Computed values

formula & space group & system & theory & remark & result & observed \\
\hline
Hf3S5Se & Cm & - & PBE+D3(BJ) & - & calculated VBM–CBM gap 0.72 eV & Hf3S5Se (alloy, P-3m1): band gap = 1.73 eV (300 K, optical absorption edge) \\
RuIr & P4/mmm & (110) surface, 7.7 Å film & DFT-LDA & - & electronic density of states near the Fermi level (within about 0.2 eV) 1.291 states/eV per atom & - \\
ordered Sn0.25Si0.75 & P21/m & - & DFT-LDA & - & cell volume per atom 22.3 A^3/atom & - \\
CuZnO2 & P3m1 & (11-20) surface, 4.8 Å film & MACE-MPA-0 (machine-learned potential) & - & specific surface energy 0.72 J m-2 & - \\
TaWN2 & Cm & - & r2SCAN meta-GGA & - & calculated VBM–CBM gap 0.00 eV & - \\
Ti4C3N & R-3m & Cl replacing N, 1 in 4 & DFT (PBE) & - & unit cell dimension a 3.091 Å; c lattice constant 30.17 Å; mean distance between the dopant and its 6 nearest neighbours 2.383 Å; relative change in volume per atom 3.768 % & - \\
silicon carbide (SiC) & I-4m2 & In replacing Si, under +0.5% of biaxial strain in the (001) plane, 1 in 16 & DFT-LDA & doubtful: it includes the strain energy of another functional's geometry & substitution energy 4.21 eV & - \\
hafnium ditelluride (HfTe2) & - & neutral vacancy on the Hf sublattice in a sheet, 36-atom cell, Te-rich & DFT (PBEsol) & - & ΔEf 2.16 eV & - \\